Computed values

Al1 Fe1 Ru1 Ti1 (#216) / r²SCAN / net magnetic moment: 0.00 μB/atom
Rh2 Si1 V1 (#63) / r²SCAN / net magnetic moment: 0.00 μB/atom
Cu1 F6 Sr2 (#32) / r²SCAN+U / net magnetic moment: 0.11 μB/atom
Co1 Rh1 V1 Zn1 (#216) / r²SCAN / net magnetic moment: 0.00 μB/atom
Cr2 Mn7 Zr3 (#166) / r²SCAN / net magnetic moment: 0.56 μB/atom
Cr2 Ir5 Rh1 (#38) / r²SCAN / net magnetic moment: 0.25 μB/atom
Au1 Mn1 Zn2 (#225) / r²SCAN / net magnetic moment: 1.02 μB/atom
Co5 Pt1 Sc6 (#65) / r²SCAN / net magnetic moment: 0.14 μB/atom
Rb2GaCrF6 (Fm-3m) / r²SCAN+U / net magnetic moment: 0.00 μB/atom
Co1 F11 Na1 Zr2 (#12) / r²SCAN+U / net magnetic moment: 0.00 μB/atom
Ba4 Pt1 Sr1 (#63) / r²SCAN / net magnetic moment: 0.04 μB/atom
CoFeBrCl4 (C2/m) / r²SCAN+U+rVV10 / net magnetic moment: 0.00 μB/atom
C3 S2 Sc6 (#12) / r²SCAN / net magnetic moment: 0.07 μB/atom
Ba2 Ga1 Ir1 (#160) / r²SCAN+rVV10 / net magnetic moment: 0.10 μB/atom
La3 Sn4 Sr2 (#14) / r²SCAN / net magnetic moment: 0.10 μB/atom
Li2Cr2(HPO4)3(PO4) (P1) / r²SCAN+U / net magnetic moment: 0.19 μB/atom
VRuRhGa (F-43m) / r²SCAN / net magnetic moment: 0.25 μB/atom
Cl6 Pu1 Sc1 (#12) / r²SCAN+rVV10 / net magnetic moment: 0.62 μB/atom
Ba2 Np1 O6 Pa1 (#225) / r²SCAN / net magnetic moment: 0.40 μB/atom
F12 Mo1 Rb2 V3 (#166) / r²SCAN+U / net magnetic moment: 0.61 μB/atom
Fe3 Ge1 (#139) / r²SCAN / net magnetic moment: 1.92 μB/atom; vs lab value: Fe3 Ge1 (P63/mmc): net moment 1.5 μB/atom (by magnetisation measurements)
Au1 Pd4 Rh1 (#12) / r²SCAN / net magnetic moment: 0.45 μB/atom
Rb2PaW3O12 (R-3m) / r²SCAN / net magnetic moment: 0.00 μB/atom
Br2 Cl6 Ga2 Mn1 (#12) / r²SCAN+U+rVV10 / net magnetic moment: 0.00 μB/atom